1. stannite-type CZGeSe: hybrid DFT (HSE06) (remark: doubtful) calculated largest energy gap near the Fermi level 0.830 eV; vs lab value: Cu2ZnGeSe4 (phase not stated): band gap 1.57 eV (300 K, direct, average or recommended value)
2. yttrium oxyorthogermanate (No. 15), substitutional Si impurity at the O site (SiO) (site 5 of 5), 1 in every 20 substituted: DD-r2SCANH (remark: doubtful) calculated largest energy gap near the Fermi level 3.080 eV
3. α-quartz germanium(IV) oxide: HSE12 calculated largest energy gap near the Fermi level 6.200 eV, calculated occupied-unoccupied gap 6.200 eV; vs lab value: band gap 6.6 eV (hexagonal, quartz type)
4. rock-salt PbSe (Fm-3m), Ca substituting for Pb, 1 in 16: SOGGA11-X calculated largest energy gap near the Fermi level 2.249 eV, calculated occupied-unoccupied gap 2.249 eV; vs lab value: undoped PbSe (halite, Fm-3m): band gap 0.26 eV (298 K)
5. CaZr2TeO8 (No. 65), substitutional Y impurity at the Ca site (YCa), 1 in every 4 substituted: hybrid DFT (HSE06) calculated largest energy gap near the Fermi level 3.176 eV, calculated occupied-unoccupied gap 0.000 eV
6. Ga5BAs6 (No. 1), substitutional Al impurity at the B site (AlB), 1 in every 4 substituted: DFT (PBEsol) calculated largest energy gap near the Fermi level 0.458 eV, calculated occupied-unoccupied gap 0.458 eV
7. alpha-YPS: hybrid DFT (HSE06) calculated largest energy gap near the Fermi level 6.569 eV, calculated occupied-unoccupied gap 6.569 eV
8. BaRh4SO7 (No. 8), middle dopant–dopant configuration: OFR2 calculated largest energy gap near the Fermi level 0.948 eV, calculated occupied-unoccupied gap 0.000 eV
9. In6As5Sb (No. 5), substitutional Fe impurity at the In site (FeIn) (next to 4 As), 1 in every 24 substituted: r2SCAN0 (remark: doubtful) calculated largest energy gap near the Fermi level 1.200 eV, calculated occupied-unoccupied gap 1.200 eV
10. PbCdSTe (No. 25), neutral S-site vacancy (VS) (next to 2 Cd and 4 Pb), supercell of 32 atoms: hybrid DFT (HSE06) calculated largest energy gap near the Fermi level 0.326 eV, calculated occupied-unoccupied gap 0.000 eV
11. MgBeSi2P4 (I-4): DFT (PBEsol) calculated largest energy gap near the Fermi level 1.148 eV, calculated occupied-unoccupied gap 1.148 eV
12. CaTiN2 (Pmmn): DFT (r2SCAN) calculated largest energy gap near the Fermi level 1.093 eV, calculated occupied-unoccupied gap 1.093 eV
13. SnHg3Se4 (I-42m), In substituting for Sn, 1 in 4: hybrid DFT (HSE06) calculated largest energy gap near the Fermi level 0.279 eV, calculated occupied-unoccupied gap 0.000 eV
14. delafossite silver indium oxide (No. 166), substitutional Fe impurity at the In site (FeIn), 25% Fe-doped: hybrid DFT (HSE06) calculated largest energy gap near the Fermi level 1.841 eV, calculated occupied-unoccupied gap 1.841 eV, total magnetization of the cell 5 μ_B, maximum local spin moment 4.238 μ_B; vs lab value: undoped AgInO2 (3-layer polytype, R-3m): band gap 2.1 eV (powder, diffuse reflectance)
15. Ba3Ta2O8 (No. 166): r2SCAN+D3(BJ) calculated largest energy gap near the Fermi level 5.264 eV, calculated occupied-unoccupied gap 5.264 eV
16. InGaN2 (No. 9), neutral In-site vacancy (VIn) (site 1 of 2), supercell of 32 atoms: hybrid DFT (HSE06) calculated largest energy gap near the Fermi level 0.759 eV, calculated occupied-unoccupied gap 0.759 eV, total magnetization of the cell 3 μ_B, maximum local spin moment 0.701 μ_B; vs lab value: In0.5Ga0.5N (alloy, wurtzite, P63mc): band gap 1.75 eV (film, 295 K, optical absorption)
17. ReSSe (No. 119): EV93 calculated largest energy gap near the Fermi level 0.603 eV, calculated occupied-unoccupied gap 0.603 eV; vs lab value: ReSSe (alloy, P-1): optical gap 1.39 eV (exciton peak in optical absorption)
18. CaHfN2 (No. 166), substitutional Cd impurity at the Ca site (CdCa), 1 in every 16 substituted: HSEsol calculated largest energy gap near the Fermi level 1.393 eV, calculated occupied-unoccupied gap 1.393 eV
19. AgNCO (No. 63): HSE06+D3(BJ) calculated largest energy gap near the Fermi level 3.480 eV, calculated occupied-unoccupied gap 3.480 eV; vs lab value: optical gap 4.0 eV (optical)
20. ZnSbI (No. 63), neutral I on the Zn site (IZn), supercell of 30 atoms: DD-RSH-CAM (remark: doubtful: the cells may be in different spin or electronic states, so their differences needn't come from the stated change) calculated largest energy gap near the Fermi level 0.948 eV
21. TeSe2, substitutional Bi impurity at the Te site (BiTe) in a sheet, 1 in every 12 substituted: HSEsol (remark: doubtful: the cells may differ in a second way, such as a distortion that only some of them made, so their differences needn't come from the stated change) calculated largest energy gap near the Fermi level 1.515 eV, calculated occupied-unoccupied gap 1.515 eV
22. Mg6SnO8 (No. 225), substitutional Au impurity at the Mg site (AuMg), 1 in every 24 substituted: hybrid DFT (HSE06) calculated largest energy gap near the Fermi level 1.972 eV, calculated occupied-unoccupied gap 1.972 eV, total magnetization of the cell 1 μ_B, maximum local spin moment 0.556 μ_B
23. K2HF (No. 166), neutral H-site vacancy (VH), supercell of 52 atoms: DFT (PBEsol) calculated largest energy gap near the Fermi level 2.549 eV, calculated occupied-unoccupied gap 0.861 eV
24. M-type lutetium orthotantalate (No. 15), substitutional S impurity at the O site (SO) (3-fold site), 1 in every 16 substituted: hybrid DFT (HSE06) calculated largest energy gap near the Fermi level 4.419 eV, calculated occupied-unoccupied gap 4.419 eV
25. MgCd2ZnTe4 (Pmm2), neutral Zn vacancy, 32-atom cell: GAM calculated largest energy gap near the Fermi level 1.314 eV, calculated occupied-unoccupied gap 0.000 eV
26. zinc selenogallate (No. 111), substitutional Cd impurity at the Zn site (CdZn), 25% Cd-doped: hybrid DFT (HSE06) calculated largest energy gap near the Fermi level 2.085 eV, calculated occupied-unoccupied gap 2.085 eV; vs lab value: undoped ZnGa2Se4 (defective stannite, I-42m): band gap 2.44 eV (single crystal, 0 K, temperature-dependent optical absorption)
27. InAl3As4 (No. 25): DD-RSH-CAM calculated largest energy gap near the Fermi level 2.055 eV, calculated occupied-unoccupied gap 2.055 eV
28. molybdenum(IV) telluride, substitutional Al impurity at the Mo site (AlMo) in a sheet, 1 in every 12 substituted: N12-SX (remark: doubtful) calculated largest energy gap near the Fermi level 0.645 eV, calculated occupied-unoccupied gap 0.645 eV
29. NiTeO4 (No. 14), substitutional S impurity at the O site (SO) (next to 2 Ni and 1 Te), 1 in every 24 substituted: PBE0-1/3 calculated largest energy gap near the Fermi level 3.418 eV, calculated occupied-unoccupied gap 3.418 eV, total magnetization of the cell 0.000 μ_B, maximum local spin moment 1.796 μ_B
30. baryte (barium sulphate): optB88-vdW calculated largest energy gap near the Fermi level 6.297 eV, calculated occupied-unoccupied gap 6.297 eV
31. double perovskite Cs2AgAuCl6 (No. 139), substitutional Te impurity at the Cl site (TeCl) (next to 1 Ag), 1 in every 24 substituted: hybrid DFT (HSE06) (remark: doubtful) calculated largest energy gap near the Fermi level 0.952 eV, calculated occupied-unoccupied gap 0.952 eV
32. Rb2AuBi (No. 63), substitutional Mg impurity at the Au site (MgAu), 25% Mg-doped: hybrid DFT (HSE06) calculated largest energy gap near the Fermi level 0.854 eV, calculated occupied-unoccupied gap 0.000 eV